At the HSE12s level, Zn3V2O8 (space group Cmce) shows a calculated largest spacing between adjacent energy levels near the Fermi level of 4.948 eV and a calculated highest occupied to lowest unoccupied eigenvalue gap of 4.948 eV. Measurements on it find a band gap of 2.96 eV (powder, UV-vis absorption edge with integrating sphere). At the r2SCAN+SOC level, a (110) slab of TaCo intermetallic (space group Cmcm, orthorhombic) (t_film = 8.5 Å) shows a DOS near E_F (about ±0.2 eV) of 0.993 states/eV per atom. At the r²SCAN level, a (11-20) slab of iridium platinum telluride (IrPtTe6) (space group R-3, rhombohedral) (t_film = 13.1 Å) shows a DOS near E_F (about ±0.2 eV) of 0.451 states/eV per atom. At the HSE06 level, Cd2 Mg1 Se2 Te1 (space group P3m1, trigonal) shows a ΔE_f of -0.89 eV/atom. According to PET-OMAD-S (machine-learned potential), tantalum silicide (Ta3Si2) (space group P4/mbm, tetragonal) has a C44 of 124.1 GPa, a largest normal-mode wavenumber at the simulation cell's Brillouin-zone center of 473.9 cm⁻¹, a Poisson's ratio (Voigt–Reuss–Hill average) of 0.267, a longitudinal wave velocity of the polycrystalline aggregate of 5.241 km/s, a transverse sound velocity v_t of the polycrystalline aggregate of 2.957 km/s and an elastic-constant Debye temperature T_D of 393.3 K. According to SCAN+rVV10, the (10-10) surface of Ba2Pt2Al (space group R-3m) (6.3 Å film) (remark: doubtful: it includes the strain energy of another functional's geometry) has a specific surface energy of 0.90 J/m2. At the HSEsol level, Mg4Au3Bi (space group R-3m) shows a DOS near E_F (about ±0.4 eV) of 0.242 states/eV per atom. According to HSE06, Sc_Hf in hafnium nickel aluminum antimonide (Hf2Ni2AlSb) (space group Fdd2, orthorhombic) (1 out of 8) (remark: doubtful: it includes the strain energy of another functional's geometry) has a substitutional energy of 0.28 eV.